At the MACE-MPA-0 (machine-learned potential) level, orthorhombic Fe₅Zn (Cmmm) shows a volume of 12 Å³ per atom. According to PBEsol+D3(BJ), rhombohedral KN₃ (R3̄m) has a volume of 20 Å³ per atom. Experimentally, KN3 (I4/mcm) has a volume of 16.62 Å³/atom (diffraction). At the PBEsol level, orthorhombic Br₃ClFr₃K (Amm2) shows a volume of 45 Å³ per atom. At the SevenNet-0+D3(BJ) (machine-learned potential) level, monoclinic Bi₄Sb₂SeTe₈ (Cm) shows a volume of 32 Å³ per atom. According to PET-OMAD-S (machine-learned potential), triclinic AlGa₂InP₂Sb₂ (P1) has a volume of 25 Å³ per atom. At the PET-OMAD-S (machine-learned potential) level, rhombohedral Ag₄Au (R3̄m) shows a volume of 17 Å³ per atom. According to PBEsol, monoclinic Pb₅S₃SeSnTe₂ (Pm) has a volume of 29 Å³ per atom. According to r2SCAN, Cs2NiPo2 (Immm) has a volume of 40 Å³ per atom. According to r2SCAN, cubic CuInZr (F4̄3m) has a volume of 20 Å³ per atom. According to PET-MAD-S 1.6 (machine-learned potential), trigonal GaInPSb (P3m1) has a volume of 27 Å³ per atom. At the PBEsol level, monoclinic CsFS₂Th (P2₁/m) shows a volume of 31 Å³ per atom. At the r²SCAN+rVV10 level, Ta2NbWCo2 (Fmm2) shows a volume of 15 Å³ per atom.